{"compound": "PbCdSSe", "space_group": "P3m1", "method": "mBJ", "electron effective mass [electron masses]": 0.48}
{"compound": "GeBi3SbTe7", "space_group": "P3m1", "method": "rVV10", "bulk modulus [GPa]": 36}
{"compound": "KScO2", "space_group": "R-3m", "method": "DFT (LDA)", "volume [Å³ per atom]": 13.0}
{"compound": "Ga2AlN3", "space_group": "P3m1", "method": "GLLB-SC", "calculated band gap [eV]": 3.87, "experimental value": "Ga2AlN3 (alloy, P63mc): band gap 4.09 eV (film, photoluminescence peak)"}
{"compound": "MnCuHg2", "space_group": "P4/mmm", "method": "MACE-MPA-0 (machine-learned potential)", "bulk modulus [GPa]": 83}
{"compound": "W2Al", "space_group": "P42/mnm", "system": "-0.5% biaxial strain in the (110) plane", "method": "EAM (force field)", "volume [Å³ per atom]": 16.4}
{"compound": "Br2Cl3F3", "space_group": "Cm", "method": "DFT (LDA)", "remark": "doubtful: it relaxed to a cell whose proportions differ from the given one's by over 8%", "calculated smallest direct gap [eV]": 1.314}
{"compound": "Se", "space_group": "Pbam", "method": "r2SCAN+D4", "calculated band gap [eV]": 0.00, "experimental value": "Se (grey selenium): band gap 1.8 eV (300 K)"}